Benchmark for BaDy2MnO5 (Pnma)

### Volume
| source | value | notes |
|---|---|---|
| r²SCAN+U | 14.11 Å³/atom | calculated |
| measured | 14.22 Å³/atom | diffraction |